Calculations on AsGa5P4 (No. 160) with r2SCAN+SOC yield a V/N of 21 Å^3/atom.
Calculations on Ca2O4Ti (No. 139) with M06-SX yield a calculated direct band gap of 4.335 eV.
With DFT-PBEsol, we obtain for rock salt cadmium selenide (under 1 GPa pressure) a stiffness matrix element C44 of 25.33 GPa, a VRH Poisson's ratio of 0.320, a vL (polycrystal) of 4.051 km s⁻¹, a vt (polycrystal) of 2.086 km s⁻¹ and a ΘD (elastic) of 247.9 K. As measured, CdSe (P63mc) at ambient pressure has a Poisson's ratio of 0.38 (polycrystal, 295 K, from pulse-echo speeds of sound), a longitudinal speed of sound of 3.63 km/s, a transverse speed of sound of 1.54 km/s (300 K) and a Debye temperature of 180 K.
Calculations on gallium antimonide (No. 136) with HISS yield a frequency of the lowest Γ-point optical mode (negative values denote imaginary frequencies) of 17.12 1/cm.
With PET-OMAD-S (machine-learned potential), we obtain for AgCu2Se4V (No. 111) (remark: without LO-TO splitting) a highest optical phonon frequency at Γ of 332 1/cm.
Calculations on NiSi2Zr (No. 51) (constrained to the ZrTiSi2 lattice) with r2SCAN+rVV10 yield a DOS within ~0.4 eV of EF of 0.388 states/eV per atom.
With DFT-r2SCAN, we obtain for Mo3N4V (No. 187) an ab-plane electron-phonon resistivity at room temperature of 21.50 micro-ohm cm, a phonon resistivity ρph parallel to c at room temperature of 109.3 micro-ohm cm, an electron-phonon interaction constant lambda of 0.958 and an electronic mean free path ℓ at room temperature of 3.435 nm.
With DFT (LDA), we obtain for spinel CdIn2O4 (Fd-3m) a formation energy from the elements of -1.8 eV per atom.
Calculations on GaSSe2TeYZn (No. 1) with PBEsol+U yield a CBM effective mass of 0.49 m₀.
With HISS, we obtain for Ni3Ga (I4/mmm) a calculated bandgap of 0.0 eV. As measured, Ni3Ga (Cu3Au type, Pm-3m) has a band gap of 0 eV (a metal, no gap).
With DFT-HSE06, we obtain for InPd3Pt4 (No. 139) a formation energy from the elements of -0.3 eV per atom.
With TM, we obtain for CsOsF6 (R-3m) a maximum site-projected spin moment of 2.213 Bohr magnetons.
With v2-sregTM, we obtain for Ag5Al (No. 123) (under uniaxial strain of -0.75% in the [100] direction) a DOS within ~0.2 eV of EF of 0.286 states/eV per atom.
With HISS, we obtain for cesium hexafluoroiodate(V) (No. 148) a calculated direct band gap of 5.814 eV.
With MS2, we obtain for GeHgIn2Sr (No. 107) (remark: doubtful) a DOS within ~0.2 eV of EF of 0.319 states/eV per atom.
With DFT-HSE06, we obtain for Mg3S7Zn4 (No. 160) a calculated bandgap of 3.5 eV.
Calculations on CaRhAs (P-6m2) with rMS-RPBEl yield a DOS within ~0.2 eV of EF of 0.709 states/eV per atom and an average Fermi velocity of 4.701 10⁵ m/s.
With DFT-HSE06, we obtain for Ga2PdPtZr2 (No. 187) a DOS within ~0.2 eV of EF of 0.441 states/eV per atom.
Calculations on CdCu2Mg2 (No. 139) with optB88-vdW yield a formation energy from the elements of 0.2 eV per atom.
With MS1, we obtain for KCuH2 (I-42d) a hole conductivity effective mass (directional harmonic mean) of 0.715 m₀.
With r2SCAN+rVV10, we obtain for CrVO4-type indium vanadate ([010], [001] shear strain component = +2.25%) an energy difference ΔE with respect to the unstrained lattice of 1.036 meV per atom and a shear stress σs of 1.105 GPa.
Calculations on Sc2Co3Ga (R-3m) (at 2.5 GPa) with HSE03 yield a frequency of the lowest Γ-point optical mode (negative values denote imaginary frequencies) of 96.91 1/cm.
With TM, we obtain for GaInN3Sc (No. 156) (under uniaxial strain of -0.75% in the [0001] direction) a calculated direct band gap of 1.804 eV.
Calculations on Co2SiSn3 (No. 224) with PET-OMAD-S (machine-learned potential) yield a V/N of 17 Å^3/atom.